First-principles data

According to HSE12s, PbSnSeTe (space group Amm2) (+2% biaxial strain in the (010) plane, other dimensions held) has a calculated band gap of 0.37 eV. According to MACE-MPA-0 (machine-learned potential), the Co-Pt compound CoPt<sub>5</sub> (space group P4/mmm, No. 123) has a formation energy of -0.05 eV per atom. According to HSE06+D3(BJ), indium aluminum telluride (InAlTe<sub>3</sub>) (space group Cmc2<sub>1</sub>, No. 36) has a volume of 30.4 Å³ per atom. According to DSH, Hg<sub>3</sub>SeTe<sub>2</sub> (space group C2, No. 5) has a calculated band gap of 1.58 eV. At the DFT-LDA level, WNbS<sub>2</sub>Se<sub>2</sub> (space group R3m, No. 160) shows a formation energy of -1.00 eV per atom. At the DFT (PBEsol) level, the Ti-Ir-Cu compound TiIrCu<sub>2</sub> (space group P4/nmm, No. 129) shows a density of states within about 0.2 eV of the Fermi level of 0.604 states/eV per atom. At the vdW-DF3-opt2 level, the Ba-Sr-Zn compound Ba<sub>2</sub>SrZn (space group P4mm, No. 99) shows a density of states within about 0.2 eV of the Fermi level of 1.271 states/eV per atom and a mean Fermi velocity of 3.052 10⁵ m/s. At the HSE06+D3(BJ) level, 1T-NbTe<sub>2</sub> (remark: without LO-TO splitting) shows a highest zone-center phonon frequency of 283 cm⁻¹. Experimentally, NbTe2 (monoclinic distorted 1T, C2/m) has a highest zone-centre phonon of 254.1 cm⁻¹ (Raman spectroscopy). At the rev-vdW-DF2 level, PbSnS2 (space group Pmc21) shows a volume of 26.8 Å³ per atom. At the DFT (PBEsol) level, the Y-Sc-Zn-Ni compound YScZnNi (space group F-43m, No. 216) shows an elastic constant C44 of 16.84 GPa, a Drude plasma energy (mean over directions) of 4.032 eV, a resistivity times mean free path, ρλ (mean over directions) of 13.76 10⁻¹⁶ Ω m², a Poisson's ratio (Hill average) of 0.382, a longitudinal speed of sound in a polycrystal of 4.512 km/s and a transverse speed of sound in a polycrystal of 1.973 km/s. According to HSE12s, zirconium tungsten silicide (Zr<sub>3</sub>WSi<sub>2</sub>) (space group Fmm2, No. 42) has a calculated band gap of 0.00 eV. At the optB88-vdW level, Zr<sub>4</sub>Se<sub>3</sub>S<sub>5</sub> (space group Cm, No. 8) shows a mean electron effective mass of 0.58 electron masses. At the r2SCAN meta-GGA level, EuAgSeF (space group P4/nmm, No. 129) (uniaxial strain ε = +1% along [110]) shows a calculated band gap of 0.00 eV. Experimentally, unstrained EuAgSeF (P4/nmm) has a band gap of 2.11 eV (powder, diffuse reflectance spectroscopy). At the HSE06 hybrid DFT level, CaCu2Sn2 (space group C2/m) (-1.5% uniaxial strain along [001]) shows a calculated band gap of 0.00 eV. At the r2SCAN meta-GGA level, the W-Pt-Ni compound WPtNi (space group P4/nmm, No. 129) shows a lowest optical phonon at the zone centre (negative if imaginary) of 51.33 cm⁻¹. According to AM05, lithium yttrium sulfide (LiYS<sub>2</sub>) (space group I4<sub>1</sub>/amd, No. 141) has a formation energy of -1.97 eV per atom.